Calculated properties

- zinc-blende indium antimonide in F-43m: AM05 elastic tensor component C33 59.5 GPa, elastic tensor component C44 28.0 GPa, elastic tensor component C66 28.0 GPa [expt.: C44 30.2 GPa (single crystal, 300 K)]
- yttrium gallium garnet in Ia-3d: HSEsol Debye temperature θ_D 589 K [expt.: Debye temperature 584 K (garnet, single crystal, from elastic constants, from measured elastic constants, Brillouin scattering)]
- ErPdSb in F-43m: vdW-DF3-opt2 unit-cell parameter a 6.507 Å [expt.: a = 6.472 Å (single crystal, single-crystal X-ray diffraction)]
- 1T-nickel ditelluride in P-3m1: revPBE net spin moment 0.00 μ_B/atom
- HgCr2S4 in Fd-3m: B3LYP calculated lowest direct bandgap 1.50 eV [expt.: optical gap 1.4 eV (optical absorption edge)]
- chalcocyanite (copper sulfate): DFT-PBEsol heat of formation -1.12 eV/atom [expt.: formation enthalpy -184 kcal/mol, or -1.3298 eV/atom (298 K, anhydrous crystalline)]
- triclinic ruthenium tetraphosphide: HSEsol heat of formation -0.66 eV/atom
- erbium chloride in C2/m: revPBE (remark: it relaxed far from the starting structure) unit-cell parameter a 7.007 Å, unit-cell edge length b 12.139 Å, cell parameter along the c axis 8.770 Å, lattice angle β 105.49 °
- CaMg2Bi2 in P-3m1: vdW-DF3-opt2 unit-cell parameter a 4.746 Å, cell parameter along the c axis 7.623 Å [expt.: a = 4.73, c = 7.68 Å (Al2CaSi2 type, X-ray diffraction)]
- klockmannite copper(II) selenide: DFT-HSE06 unit-cell parameter a 4.023 Å, cell parameter along the c axis 17.375 Å [expt.: a = 3.94, c = 17.25 Å (covellite type (B18))]
- cubic cobalt(II,III) oxide: revPBE spin magnetic moment μ_S on the cobalt atom 2.18 μB [expt.: ordered moment 3.25 μB (for Co, 4.2 K, Co2+ site)]
- stannite-type copper cadmium tin selenide: RPBE average volume per atom 26.4 A^3/atom [expt.: volume 24.26 Å³/atom (diffraction)]
- Mg2GeSe4 in Pnma: rVV10 unit-cell parameter a 13.633 Å, unit-cell edge length b 7.929 Å, cell parameter along the c axis 6.428 Å
- SrCd2Sb2 in P-3m1: DFT-HSE06 calculated lowest direct bandgap 0.65 eV
- sodium manganese trifluoride in Pnma: LAK heat of formation -3.11 eV/atom
- zinc-blende gallium antimonide: rev-vdW-DF2 (remark: without LO-TO splitting) highest optical phonon frequency at Γ 212 cm-1 [expt.: highest zone-centre phonon 225.6 cm⁻¹ (zinc blende, Raman scattering)]